Within PET-OMAD-S (machine-learned potential), BaHN (I4mm) is found to have an average volume per atom of 17.0 Å³ per atom.
Within PET-OMAD-S (machine-learned potential), TiAuAl (F-43m) (remark: without LO-TO splitting) is found to have a top zone-centre optical mode of 283 cm⁻¹.
ordered Sc0.5Al0.5N (R3m) (+2% equibiaxial strain in (0001)) was studied in PET-OMAD-S (machine-learned potential), where its strain-induced change in total energy equals 9.441 meV per atom and its average in-plane normal stress (+ tensile, − compressive) equals 5.886 GPa.
ZrVSn (P4/nmm) (at the lattice parameters of ZrTiSn) was studied in optB88-vdW, where its density of states within about 0.2 eV of the Fermi energy equals 0.655 states/eV per atom.
K2MnCl4Br2 (I4/mmm) (+2.4% biaxial (001) strain at constant perpendicular cell length) was studied in HSE06, where its net magnetic moment μ equals 0.33 Bohr magnetons per atom.
Within MACE-MPA-0 (machine-learned potential), AgCu2AsSe4 (Pmn21) (at the lattice parameters of AgCu2AsS4) (remark: without LO-TO splitting) is found to have a top zone-centre optical mode of 211 cm⁻¹.
Al7P5Sb2 (R3m) was studied in PBEsol+D3(BJ) (remark: doubtful: it includes the strain energy of another functional's geometry), where its formation energy per atom equals -0.30 eV per atom.
Within PBEsol, In4Ga3AlAs8 (P-4m2) is found to have a K_0 of 61 GPa.
Within HSEsol, InB4P5 (R3m) is found to have an average volume per atom of 13.6 Å³ per atom.
Within WC, NiCuZnAl (Cmm2) is found to have a density of states within about 0.4 eV of the Fermi energy of 0.359 states/eV per atom.
ZrTaNb (P3m1) was studied in PBEsol+SOC, where its density of states within about 0.2 eV of the Fermi energy equals 1.387 states/eV per atom and its average Fermi velocity equals 2.828 10⁵ m/s.
Within LDA, GeZr2S3Se3 (P3m1) (remark: doubtful: it includes the strain energy of another functional's geometry) is found to have a formation energy per atom of -1.06 eV per atom.
Within AM05, InN (F-43m) is found to have an average volume per atom of 16.0 Å³ per atom. In experiments on InN (P63mc), the volume is 15.39 Å³/atom (diffraction).
Mn3Pb (P4mm) was studied in MACE-MPA-0 (machine-learned potential) (remark: doubtful), where its isotropic shear modulus μ (Hill approximation) equals 40.65 GPa, its VRH-averaged elastic modulus E equals 100.8 GPa, its max. Γ phonon freq. (computed cell) equals 154.6 cm⁻¹, its ν_VRH equals 0.240, its polycrystalline P-wave velocity equals 3.530 km s⁻¹ and its isotropic aggregate V_S equals 2.065 km s⁻¹.
Nb (Fddd) (+0.75% equibiaxial strain in (010)) was studied in PBEsol, where its average volume per atom equals 17.9 Å³ per atom. Measurements on unstrained Nb (Im-3m) find a volume of 18.56 Å³/atom (diffraction).
Within r2SCAN, Ti4RuCu (P4/mmm) is found to have a formation energy per atom of -0.33 eV per atom.